{"formula": "Hf2S2Se4Zr", "sg": "P3m1", "case": "point defect Sb_{Se} (site 3 of 4), 1 out of 16", "xc": "DFT (PBE)", "remark": "doubtful: it includes the strain energy of another functional's geometry", "substitutional energy [eV]": 2.53}
{"formula": "N3Ti2Zr", "sg": "I4/mmm", "case": "point defect Nb_{Ti}, 1 out of 10", "xc": "DFT (PBE)", "a-axis length [Å]": 3.115, "unit cell dimension c [Å]": 13.19, "doped-site bond distance d_avg, averaged over the 6 nearest neighbours [Å]": 2.238, "relative variation of the volume per atom [%]": 0.638}
{"formula": "vanadyl arsenate", "sg": "Pmn21", "xc": "optB88-vdW", "remark": "doubtful", "directionally averaged hole effective mass (harmonic mean) [m0]": 3.889}
{"formula": "Al5P4As", "sg": "R3m", "xc": "DFT (PBE)", "directionally averaged hole effective mass (harmonic mean) [m0]": 0.365, "G_H [GPa]": 45.60, "E_Hill [GPa]": 114.8, "c11 [GPa]": 148.9, "c12 [GPa]": 49.42}
{"formula": "AlCuInO4", "sg": "R3m", "case": "point defect V_{O}[0] (next to 1 Cu and 3 In), 28-atom host supercell, chemical potentials taken from the elemental phases", "xc": "SevenNet-l3i5 (machine-learned potential)", "formation energy [eV]": 3.18}
{"formula": "Mo2SeTe3", "sg": "P3m1", "case": "Sb substituting for Te (site 6 of 6), 1 in 18", "xc": "rVV10", "remark": "doubtful: the moment doesn't fit the electron count, so bands are partly filled on this k-mesh", "theoretical width of the largest electronic gap close to E_F [eV]": 0.417, "theoretical E_LUMO − E_HOMO [eV]": 0.000}
{"formula": "ε-gallium telluride", "case": "two-dimensional crystal, 3 layers thick", "xc": "r²SCAN+D4", "theoretical bandgap [eV]": 0.85, "observed": "GaTe (C2/m): band gap 1.67 eV (nanostructure, 4 layers, room-temperature photoluminescence peak)"}
{"formula": "DyFe2Ge2", "sg": "I4/mmm", "xc": "DFT (PBE)", "N(E) within ~0.2 eV of E_F [states/eV per atom]": 1.762, "spin polarization around the Fermi energy [%]": -74.18, "maximum local spin moment [Bohr magnetons]": 4.583}